Calculated properties

* Ga<sub>4</sub>AlP<sub>5</sub> (11-20) (No. 160), 7.7 Å slab: r2SCAN meta-GGA ionisation energy 5.69 eV
* In<sub>2</sub>Sb<sub>2</sub>Te<sub>3</sub>Se<sub>3</sub>, ultrathin sheet: HSE06 hybrid DFT (remark: doubtful) EA 4.77 eV
* HfO<sub>2</sub>, slab cut parallel to the (100) plane, around 9 angstroms thick, outermost hafnium swapped out for tin: HSE06@PBE EA 4.81 eV
* InGaZnO<sub>4</sub> (No. 160), Ga-site Pb, substituted fraction x = 1/4: GGA-PBEsol (remark: doubtful) net μ<sub>spin</sub> per cell 0.017 Bohr magnetons, maximum local spin moment 0.003 Bohr magnetons
* SnP (I4mm), (100) surface, 7.6 Å film: PW91 density of electronic states g(E) within roughly 0.2 eV on either side of the Fermi level 0.406 states/eV per atom
* Li2O (Fm-3m): HSE06@PBE computed electronic band gap 6.70 eV [expt.: band gap 8.0 eV]
* NaV3O8 (P21/m), Hf substituting for V (5-fold site), 8.33% Hf: GGA-PBEsol net μ<sub>spin</sub> per cell 1 Bohr magnetons, maximum local spin moment 0.380 Bohr magnetons
* gamma-Y<sub>2</sub>Si<sub>2</sub>O<sub>7</sub> (0 1 0), 16.2 Å slab: revTPSS ionisation energy 6.41 eV
* 1T-TiSe2 (P-3m1), sheet, 1 layer: rSCAN (remark: doubtful) E<sub>vac</sub> − E<sub>F</sub> 5.46 eV
* WMoN<sub>2</sub> (No. 156), neutral Mo-on-W antisite defect, 36-atom supercell: DFT-LDA average outward displacement of the defect's nearest neighbors 0.011 Å, maximum atomic displacement in the host lattice 0.020 Å
* InAl2N2As (I-4m2), Zn substituting for In, 1 in 5: GGA-PBE density of electronic states g(E) within roughly 0.4 eV on either side of the Fermi level 0.175 states/eV per atom
* SnPtTeSSe<sub>2</sub>, neutral Te vacancy defect in a sheet, 36-atom supercell: GGA-PBEsol (remark: doubtful) ionisation energy 5.21 eV
* Ga<sub>3</sub>PAsSb (No. 8): PBE+D3(BJ) (remark: doubtful: it includes the strain energy of another functional's geometry) E<sub>form</sub> -0.24 eV atom⁻¹
* InGaSe<sub>2</sub> (No. 156), Ga-site Fe (site 1 of 2), substituted fraction x = 1/8: PBE+D3(BJ) net μ<sub>spin</sub> per cell 3 Bohr magnetons, maximum local spin moment 2.787 Bohr magnetons
* Cd<sub>2</sub>PI (11-20) (No. 156), 6.5 Å slab: GGA-PBEsol mean nearest-neighbour distance 2.557 Å, geometric slab thickness excluding atomic radii 4.839 Å, minimum nearest-neighbour distance 2.424 Å
* MgCd<sub>5</sub>Se<sub>6</sub> (No. 156): r2SCAN meta-GGA a-axis length 4.321 Å, unit-cell parameter c 21.11 Å